DFT results

PET-OMat-S (machine-learned potential) predicts that Pt3Pb3STe5 in Cm, monoclinic has an E_form of -0.24 eV/atom.
r2SCAN+D3(BJ) predicts that C18H4Cl4N4S4 in P-1, triclinic (at 2 GPa) (remark: doubtful: the cell isn't fully relaxed) has a calculated direct band gap of 1.278 eV.
rVV10 predicts that CH7P7Se4 in Pc has a V/N of 18.6 Å^3/atom.
DFT (PBEsol) gives ordered Ga0.2In0.8As0.2Sb0.8 in R3m, rhombohedral (+0.5% uniaxial strain along [0001]) a density of states within about 0.2 eV of the Fermi energy of 0.079 states/eV per atom, a strain energy of 0.178 meV/atom and a σ_uniaxial (tensile > 0) of 0.364 GPa.
DFT-LDA predicts that gold indium bismuth selenide (AuIn2BiSe2) in I-4m2, tetragonal has a calculated VBM–CBM gap of 0.00 eV.
DFT-LDA predicts that intermetallic TaMoCo in P3m1, trigonal has a density of states within about 0.2 eV of the Fermi energy of 1.169 states/eV per atom, a mean carrier speed at the Fermi energy of 3.309 10⁵ m/s, a spin polarization near EF of -11.93 % and a maximum site-projected spin moment of 0.667 μ_B.
HSE06+D3 gives thallium indium chloride (TlInCl6) in C2, monoclinic (-1.2% biaxial strain in the (001) plane) a calculated direct band gap of 3.915 eV, a strain energy of 1.396 meV/atom and an avg. in-plane stress (+ = tension) of -0.649 GPa.
PET-OMat-S (machine-learned potential) gives strontium lutetium indium telluride (Sr2LuInTe4) in P2/m, monoclinic (P2/m order with 46% unlike pairs) a V/N of 35.2 Å^3/atom.
r2SCAN+rVV10 predicts that NiGeO3 in R32, rhombohedral (R32 order with 88% unlike pairs) (remark: not the ground state) has a harmonic average of the effective mass of holes over crystal directions of 1.968 m₀ and a maximum site-projected spin moment of 1.663 μ_B.
DFT (r2SCAN) predicts that FeRh2Ga3 in P4/mmm has a density of states within about 0.2 eV of the Fermi energy of 0.292 states/eV per atom, a Hill shear modulus of 100.0 GPa, a Hill-averaged Young's modulus of 259.2 GPa, an elastic stiffness c11 of 332.7 GPa, an elastic stiffness c12 of 149.9 GPa and an elastic stiffness c13 of 150.5 GPa.
rev-vdW-DF2 gives AuGaCl4 in P-1 a calculated VBM–CBM gap of 2.52 eV.
MN15-L gives AgGa2PSe2 in I-4m2, tetragonal a calculated direct band gap of 1.120 eV.
DFT-LDA gives intermetallic Li4AuCu3 in Pmm2, orthorhombic a V/N of 13.0 Å^3/atom.
DFT (PBEsol) predicts that titanium selenide (Ti3Se4) in C2/m, monoclinic has a shortest Se nearest-neighbour distance of 2.515 Å and a longest Se–neighbour distance in the first coordination sphere of 2.716 Å.
r2SCAN+rVV10 predicts that intermetallic TiMoCu4Ag2 in P-4m2, tetragonal has a net spin moment of 0.63 μB per atom.
MACE-MPA-0 (machine-learned potential) predicts that hafnium vanadium chromium nitride (Hf4VCrN4) in Cm, monoclinic has a bulk modulus K of 212 GPa.
DFT (r2SCAN) predicts that In5GaP2As4 in P4mm has a cell parameter a of 3.951 Å, a c-axis lattice parameter of 16.68 Å, a density of 6.411 g/cm^3 and an average nearest-neighbor distance of 2.703 Å.
PET-OMat-S (machine-learned potential) gives chromium palladium arsenide (CrPd5As) in P4/mmm, tetragonal (remark: not the ground state) an E_form of -0.24 eV/atom.
SevenNet-0 (machine-learned potential) predicts that intermetallic Nb4Ni3Rh5 in Pm, monoclinic has a Hill shear modulus of 28.13 GPa, a Hill-averaged Young's modulus of 80.79 GPa, a polycrystalline Poisson's ratio ν (Hill average) of 0.436, a polycrystalline P-wave velocity of 4.973 km s⁻¹, an aggregate shear-wave velocity VS of 1.675 km s⁻¹ and an elastic Debye temperature θD of 231.8 K.
SCAN predicts that copper cobalt selenide (Cu2CoSe3) in Pmmn, orthorhombic has a density of states within about 0.4 eV of the Fermi energy of 0.490 states/eV per atom.
hybrid DFT (HSE06) predicts that intermetallic W6NiGa in Pm-3, cubic (+1.2% biaxial strain in the (110) plane) has a calculated VBM–CBM gap of 0.00 eV.
rVV10 gives C10H4Cl2N4Te4 in P21/c, monoclinic an E_form of 0.13 eV/atom.
DFT-LDA predicts that intermetallic V4Pd5Pt3 in C2, monoclinic (+4.5% biaxial strain in the (001) plane) has a density of states within about 0.4 eV of the Fermi energy of 0.891 states/eV per atom.
Experiment gives unstrained Nb2O5 (orthorhombic, Pbam) a band gap of 3.5 eV. vdW-DF-C09 predicts that niobium pentoxide in Pmma, orthorhombic (+1% biaxial strain in the (001) plane) has a calculated direct band gap of 1.931 eV.
DFT (r2SCAN) gives intermetallic VZnGa in P63/mmc, hexagonal a net spin moment of 0.55 μB per atom.
DFT (PBEsol) predicts that Ti4NiRh in P4/mmm (-1% biaxial strain in the (001) plane) (remark: doubtful: the average over energy may be far from the value at the Fermi level itself, and can even change the other way) has a density of states within about 0.2 eV of the Fermi energy of 0.674 states/eV per atom.
Measurements on unstrained InTe (I4/mcm) find a band gap of 0.22 eV (polycrystal, optical absorption). hybrid DFT (HSE06) gives rocksalt indium monotelluride (-1.2% uniaxial strain along [111]) a calculated VBM–CBM gap of 0.00 eV.
MACE-MPA-0 (machine-learned potential) gives Mg2CdPbSeTe3 in Pm, monoclinic a lowest ω_opt(Γ) (< 0 if imaginary) of 15.23 cm⁻¹.
DFT (PBEsol) gives A15 V3Sn (-2.4% uniaxial strain along [111]) a density of states within about 0.2 eV of the Fermi energy of 1.498 states/eV per atom, a strain energy of 0.050 meV/atom and a σ_uniaxial (tensile > 0) of -0.876 GPa.
r2SCAN+D3(BJ) predicts that C16H22O8 in P-1, triclinic (at 2 GPa) (remark: doubtful) has a CBM effective mass of 7.77 m₀.
In the lab, Co4N (Pm-3m) shows an ordered moment of 1.43 μB (film, for Co, 300 K, XMCD). PBEsol+SOC predicts that Co4N in Pm-3m has a density of states within about 0.2 eV of the Fermi energy of 1.373 states/eV per atom, a maximum site-projected spin moment of 1.914 μ_B and a highest atom-resolved orbital moment mL in absolute value of 0.149 μ_B.
HSE06+D3(BJ) gives C3S8 in P-1, triclinic (at 3 GPa) a calculated VBM–CBM gap of 1.82 eV.